{"formula": "ZrSe2", "sg": "P-6m2, no. 187", "case": "isolated sheet, 1-layer-thick film", "xc": "HSE06+D3", "CBM depth below vacuum [eV]": 5.4, "experiment": "ZrSe2 (P-3m1): electron affinity 5.02 eV ((001) face, photoemission threshold minus known band gap)"}
{"formula": "Nb3W5", "sg": "Im-3m, no. 229", "case": "neutral niobium vacancy defect (Vac_Nb), supercell of 32 atoms", "xc": "HSE06", "DOS within ~0.4 eV of E_F [states/eV per atom]": 0.511}
{"formula": "SrLaAgSe3", "sg": "P2_1/m, no. 11", "xc": "HSE06", "minimum distance between any two atoms [Å]": 2.638}
{"formula": "Sc3CF3", "sg": "R-3, no. 148", "case": "isolated sheet, 1-layer-thick film", "xc": "r2SCAN+D3(BJ)-ATM", "cleavage energy [J/m2]": 0.4}
{"formula": "La3PdZn", "case": "(110) surface slab, ~10 Å thick, indexed on the ordered crystal's axes, outermost La replaced by Nd", "xc": "PBEsol", "average distance from each atom to its closest neighbor [Å]": 2.846, "separation of the outermost nuclei along the surface normal [Å]": 8.775, "nearest-neighbour distance from a substitution site to the rest of the slab [Å]": 2.964}
{"formula": "BaLa2Se3", "sg": "P-3m1", "case": "(10-10) surface, 3.8 Å film", "xc": "r²SCAN", "DOS within ~0.2 eV of E_F [states/eV per atom]": 0.918}
{"formula": "BaCu2Si", "sg": "P63/mmc", "case": "(10-10) surface, 3.6 Å film", "xc": "PBEsol", "remark": "doubtful", "E_vac − E_F [eV]": 3.2}
{"formula": "rock-salt SrO", "sg": "Fm-3m, no. 225", "case": "rhodium replacing strontium (Rh_Sr), 1 in every 27 substituted", "xc": "r²SCAN", "a [Å]": 5.131, "mean dopant–neighbour distance over the 6 closest atoms [Å]": 2.470, "volumetric strain based on volume per atom [%]": -1.676}
{"formula": "Mg2Sc6O", "sg": "Fm-3m, no. 225", "xc": "HSE06", "DOS within ~0.4 eV of E_F [states/eV per atom]": 0.722}
{"formula": "LiAl3In2S4Se4", "sg": "P-4, no. 81", "xc": "r²SCAN", "remark": "doubtful: two programs disagree under PBEsol", "reciprocal of the direction-averaged inverse hole effective mass [mₑ]": 1.433}
{"formula": "Na2Li2SrP2", "sg": "R-3m", "case": "(11-20) surface, 6.6 Å film", "xc": "HSE12s", "valence band maximum below the vacuum level [eV]": 3.8}
{"formula": "Ti4CoPt3Si4", "sg": "Pm, no. 6", "case": "neutral titanium vacancy defect (Vac_Ti) (next to 1 Co, 5 Pt, 5 Si and 4 Ti), relative to the pure elements, supercell of 24 atoms", "xc": "PBEsol", "energy of formation [eV]": 3.5}